Simulation summary

DFT-r2SCAN run on tetragonal La4In2O4Te3 (space group I4/mmm) finished: net spin moment = 0.00 μB/atom
the study of a defect (r²SCAN, against HSE06's band edges) run on tetragonal CuZn2AlTe4 (space group I-42m), hydrogen in an interstitial position finished: defect formation energy at mid-gap under the most favorable growth conditions = 1.79 eV
DFT-r2SCAN run on rhombohedral Ni8Zn3Ga3Sn10 (space group R3m) finished: K_0 = 105 GPa
band alignment (HSE06, as a correction to r²SCAN+rVV10) run on orthorhombic GaOF (space group Pnma), (010)-oriented surface, against: GaAs finished: conduction-band discontinuity with respect to GaAs (HSE06 hybrid functional, lowest-energy surface) = -0.68 eV, HSE06 valence band offset (hole barrier) from GaAs at the most stable surface = 3.96 eV, barrier height min(Φ_e, Φ_h) from GaAs at the HSE06 level = -0.68 eV
HSE06+D3 run on triclinic BaIn2SiSe2S4 (space group P1) finished: calculated E_gap = 3.02 eV
r²SCAN+rVV10 run on hexagonal CsSc2Zr4N7 (space group P-6m2), (0001)-oriented surface finished: work function Φ = 2.09 eV
DFT-r2SCAN run on monoclinic Zr5Pd5Cu2Au8 (space group P2/c), (10-1)-oriented surface finished: E_surf = 1.60 J/m2
DFT-r2SCAN run on trigonal CrSe2 (chromium diselenide) (space group P-3m1) finished: K_0 = 41 GPa
DFT-r2SCAN run on Y6Hf5N9 (space group R-3m) finished: calculated density = 8.88 g/cm3, formation energy with respect to competing phases = 33 meV atom⁻¹, cohesive energy (E_coh) = 6.74 eV/atom, D(E_F) = 0.26 per eV per atom
DFT-r2SCAN run on hexagonal ScMoGe (space group P-62m), (11-20)-oriented surface finished: E_surf = 1.79 J/m2
r²SCAN+U run on trigonal Ba4Mn4CrO4(SO4)7 (space group P3), (01-11)-oriented surface finished: E_surf = 0.48 J/m2
r²SCAN+U run on orthorhombic Ti11IrO24 (space group Pmmm) finished: E_form = -3.09 eV/atom
DFT-r2SCAN run on tetragonal La2ZnO4 (space group I4/mmm) finished: calculated density = 6.60 g/cm3, formation energy with respect to competing phases = 68 meV atom⁻¹, cohesive energy (E_coh) = 5.98 eV/atom
r²SCAN+U run on Fe2GaV3O12 (space group P-1), (01-1) surface finished: E_surf = 0.47 J/m2
r²SCAN+rVV10 run on orthorhombic silicon(IV) sulfide finished: E_form = -0.75 eV/atom [measured: formation enthalpy -250.6 kJ/mol, or -0.8658 eV/atom (298 K)]
DFT-r2SCAN run on rhombohedral Ca2MgMoO6 (space group R3) finished: calculated density = 4.24 g/cm3, formation energy with respect to competing phases = 23 meV atom⁻¹, cohesive energy (E_coh) = 5.72 eV/atom
DFT-r2SCAN run on LaSiAsO6 (space group P312), (11-22) surface finished: ionization potential (IP) = 6.73 eV
DFT-PBEsol run on tetragonal YZr4C4N (space group I4/mmm) finished: G = 162 GPa, Young's modulus = 389 GPa
DFT-r2SCAN run on tetragonal Tb2Pd2Pb (space group P4/mbm) finished: volume = 22.4 Å3/atom [measured: volume 22.15 Å³/atom (diffraction)]
DFT-r2SCAN run on orthorhombic ZrIr (space group Pnma) finished: volume = 18.4 Å3/atom [measured: ZrIr (Pm-3m): volume 18.26 Å³/atom (diffraction)]
the study of doping limits (r²SCAN, against HSE06's band edges) run on TaSi4N7 (space group F-43m) finished: p-type doping limit above the VBM = 0.93 eV, depth of the n-type pinning level below the bottom of the conduction band = 0.39 eV
DFT-r2SCAN run on orthorhombic ScCoGa (space group Pnma), (110)-oriented surface finished: E_surf = 1.67 J/m2
r²SCAN+rVV10 run on hexagonal CsAgPt3Se4 (space group P6/mmm) finished: volume = 26.1 Å3/atom
DFT-PBEsol run on orthorhombic Ga2O3 (gallium sesquioxide) (space group Pnma) finished: area-weighted mean surface energy from the Wulff construction = 0.84 J/m2, surface area fraction of the dominant form on the equilibrium crystal shape = 48 %, Wulff shape flatness = 1.72, Wulff shape elongation = 1.08, equilibrium crystal shape (ECS) sphericity Ψ = 0.79, formation energy of a 5 nm nanoparticle = -1.846 eV/atom